Computed values

| crystal | symmetry | system | method | remark | result | expt. |
|---|---|---|---|---|---|---|
| Fe2CuAl3 | P4/mmm, no. 123 | uniaxial [110] strain of +0.75% | PET-OMat-S (machine-learned potential) | - | volume 12 Å³ per atom | - |
| tantalum hemicarbide (Ta2C) | P-31m, no. 162 | - | HISS | - | volume 14 Å³ per atom | Ta2C (P-3m1): volume 13.77 Å³/atom (293 K, diffraction) |
| YZrLi2 | Fm-3m, no. 225 | lattice parameters set to YZrZn2 values | r2SCAN | - | mean distance to the nearest neighbour 2.979 Å; mean distance from the Li site to its 8 nearest neighbours 2.979 Å | - |
| La3Bi6Sb2As | C2/m, no. 12 | - | PBEsol | - | density 9.640 g/cm³; mean distance to the nearest neighbour 3.257 Å; lattice constant a 12.29 Å; lattice constant b 6.651 Å; lattice constant c 8.416 Å; β of the conventional cell 95.28 ° | - |
| IrIn6 | P4/mmm, no. 123 | - | PBEsol | - | lowest optical phonon at the zone centre (negative if imaginary) 32.18 cm⁻¹ | - |
| MnCo2Al | Fm-3m | +1.2% biaxial strain in the (111) plane | AM05 | - | density of states within about 0.2 eV of the Fermi level 0.572 states/eV per atom; mean Fermi velocity 1.558 10⁵ m/s; spin polarisation near the Fermi level 76.27 %; largest spin moment on one atom 2.630 μB; energy relative to the unstrained cell 4.487 meV/atom; mean in-plane stress, positive in tension 5.572 GPa | - |
| NaAg3HfS4 | P-43m, no. 215 | - | r2SCAN | without LO-TO splitting | top optical phonon 368 cm⁻¹ | - |
| Ti5Pt3 | P-4m2, no. 115 | - | LAK | - | density of states within about 0.2 eV of the Fermi level 0.681 states/eV per atom | - |
| NaFeO6Cl | P312 | - | PBE0 | - | calculated band gap 3.8 eV | - |
| ZrTaMoSi6 | P2, no. 3 | - | PBEsol | - | energy of formation -0.6 eV per atom | - |
| M-YTaO4 | C2/c | - | vdW-DF3-opt2 | - | calculated band gap 4.1 eV | band gap 5.0 eV (transmittance) |
| Zr3PbO8 | C222, no. 21 | - | revTPSS | - | mean electron mass 1.66 electron masses | - |
| Nb3Zn | Pm-3m, no. 221 | - | PBEsol+DMFT | - | largest lasting moment of a d shell in the paramagnet 0.179 μB; largest instantaneous moment of a d shell 1.755 μB; mass enhancement of the quasiparticles 1.150 | - |
| 3R-tantalum diselenide | - | shear strain of +3% between the [1-100] and [11-20] directions | r²SCAN+D3(BJ) | without LO-TO splitting | top optical phonon 255 cm⁻¹ | - |
| barium plumbate (BaPbO3) | R-3, no. 148 | - | r2SCAN | - | volume 17 Å³ per atom | BaPbO3 (C2/m): volume 15.47 Å³/atom (diffraction) |
| MgZn4S4Te | R3m, no. 160 | - | PBEsol | - | bulk modulus 66 GPa | - |
| MgNi5 | Cmmm, no. 65 | - | HSE06 | doubtful | energy of formation -0.1 eV per atom | - |
| CuYGe | P63mc, no. 186 | - | PBEsol | - | density of states within about 0.2 eV of the Fermi level 0.218 states/eV per atom; shear modulus (Hill average) 59.60 GPa; Young's modulus (Hill average) 147.9 GPa; elastic constant C11 209.0 GPa; elastic constant C12 65.27 GPa; elastic constant C13 70.07 GPa | - |
| Cd3Hg2S5 | R3m, no. 160 | uniaxial [0001] strain of -1% | HSE06 | without LO-TO splitting | top optical phonon 296 cm⁻¹ | - |
| NiCuSn4 | P4/mmm | +2.4% shear strain between [110] and [001] | PBEsol | - | density of states within about 0.2 eV of the Fermi level 0.367 states/eV per atom; energy relative to the unstrained cell 0.892 meV/atom; shear stress 0.569 GPa | - |
| MgCuCd2Se4 | I-42m, no. 121 | - | PBEsol | - | energy of formation -0.5 eV per atom | - |
| In3GaP2As2 | P3m1, no. 156 | - | r2SCAN | - | calculated band gap 0.4 eV | - |
| Pb2MnO3 | Immm, no. 71 | - | HSE06 | not the ground state | energy of formation -1.0 eV per atom | - |
| K2Ca2BiAs | P4mm, no. 99 | biaxial ε_∥ = +1.5%, (001) plane | SevenNet-0 (machine-learned potential) | - | energy relative to the unstrained cell 1.411 meV/atom; mean in-plane stress, positive in tension 0.392 GPa | - |
| ScPd2Al3 | P6/mmm, no. 191 | - | r2SCAN | - | energy of formation -0.8 eV per atom | - |
| Si3GeTe4I4 | P1, no. 1 | -2.25% equibiaxial strain in (010), other strain components zero | HSE06+D3(BJ) | - | calculated band gap 1.3 eV | - |
| Nb2S3Se | Pm, no. 6 | - | r²SCAN+rVV10 | - | density of states within about 0.2 eV of the Fermi level 0.763 states/eV per atom | - |
| InGa2Al3Sb6 | P3m1, no. 156 | biaxial ε_∥ = +1%, (11-20) plane | PET-MAD-S 1.6+D3(BJ) (machine-learned potential) | without LO-TO splitting | top optical phonon 321 cm⁻¹ | - |
| manganese aluminum (MnAl) | Pm-3m, no. 221 | - | TPSS | - | density of states within about 0.2 eV of the Fermi level 0.672 states/eV per atom; mean Fermi velocity 4.429 10⁵ m/s; spin polarisation near the Fermi level -38.08 %; largest spin moment on one atom 3.037 μB | MnAl (τ, P4/mmm): ordered moment 1.94 μB (for Mn) |
| Pd2AlIn3 | Pn-3m, no. 224 | - | PBEsol | - | bulk modulus 97 GPa | - |
| Mo3Al | Cmcm, no. 63 | lattice parameters set to Ta3Al values | LDA (VWN) | - | calculated band gap 0.0 eV | unstrained Mo3Al (A15, Pm-3n): band gap 0 eV (a metal, no gap) |
| boron arsenide (BAs) | Fm-3m, no. 225 | - | r²SCAN+SOC | doubtful: it includes the strain energy of another functional's geometry | energy of formation 0.9 eV per atom | - |